First-principles data

We ran DFT (LDA) on In$_2$SeS [R3m, No. 160] and found that its calculated direct band gap is 0.376 eV.
We ran DFT-PBEsol on Ni$_3$VSi$_8$ [Cmmm, No. 65] and found that its DOS near E$_F$ (about ±0.4 eV) is 0.439 states/eV per atom.
We ran DFT-PBEsol on chalcopyrite CuInSe2 [I-42d] (+1% biaxial strain in the (001) plane) and found that its E(ε) − E(0) is 0.844 meV/atom and its half-trace of the in-plane stress tensor (compression negative) is 0.601 GPa.
When GaSBr [Pmmn] (-1.2% uniaxial strain along [010]) is calculated with PBE+D3(BJ), the first-shell S bond distance (max.) is 2.508 Å and the strain averaged over the two transverse directions is 0.558 %.
We ran DFT-PBEsol on Fe$_2$Ba$_2$OS$_2$F$_2$ [I4/mmm, No. 139] and found that its E$_{form}$ is -2.05 eV/atom.
When gray selenium (Se) ((0001) in-plane biaxial strain of -1%) is calculated with r²SCAN+rVV10, the calculated direct band gap is 1.116 eV. Experiment gives unstrained Se (P3221) a smallest direct gap of 1.95 eV (at an unstated temperature).
When NiFeSbI [P3m1, No. 156] is calculated with DFT-PBE, the magnetic moment per atom is 0.28 μB/atom.
When Cu4SbAs [P4mm] (+1% uniaxial strain along [100]) is calculated with DFT-PBEsol, the DOS near E$_F$ (about ±0.2 eV) is 0.316 states/eV per atom, the E(ε) − E(0) is 0.554 meV/atom and the uniaxial stress (tension positive) is 1.131 GPa.
We ran DFT-PBE on hafnium diselenide [I-42d, No. 122] and found that its bulk modulus K is 7 GPa.
We ran DFT-PBEsol on GaIn$_2$P$_3$ [P3m1, No. 156] and found that its lowest zone-center optical phonon frequency (negative if imaginary) is 48.71 1/cm.
When ZrSi$_3$O$_8$ [P3m1, No. 156] is calculated with r²SCAN+rVV10, the V/N is 19.7 Å³/atom.
When InB3N2As2 [R3m] (on the lattice of GaB3N2As2) is calculated with GFN1-xTB (tight binding), the DOS near E$_F$ (about ±0.2 eV) is 0.087 states/eV per atom.
We ran DFT-PBE on alpha-ThSi2-type lanthanum disilicide [I4$_1$/amd, No. 141] and found that its V/N is 21.8 Å³/atom.
When CdSnSeTe [P4/mmm, No. 123] is calculated with PET-MAD-S 1.6 (machine-learned potential), the E$_{form}$ is -0.42 eV/atom.
We ran PET-MAD-S 1.6 (machine-learned potential) on WZrCs$_2$Cl$_6$ [P-3m1, No. 164] (remark: without LO-TO splitting) and found that its highest Γ-point phonon frequency is 281 1/cm.
We ran PBE+U on KLi3Fe4F12 [Pm] and found that its magnetic moment per atom is 0.00 μB/atom.